{"compound": "LaTeBr", "space_group": "P4/nmm", "system": "fixed LaTeCl cell", "method": "LC-ωPBE", "calculated VBM–CBM gap [eV]": 5.26}
{"compound": "α-GeSe", "experimental value": "band gap 1.2 eV (optical)", "method": "optB86b-vdW", "calculated VBM–CBM gap [eV]": 0.83}
{"compound": "Fr4AuBr3", "space_group": "Cmmm", "method": "HSE", "calculated VBM–CBM gap [eV]": 3.61}
{"compound": "Mo2RuRh3Si2", "space_group": "I4mm", "system": "-2.4% uniaxial strain along [110]", "method": "HSE", "calculated VBM–CBM gap [eV]": 0.00}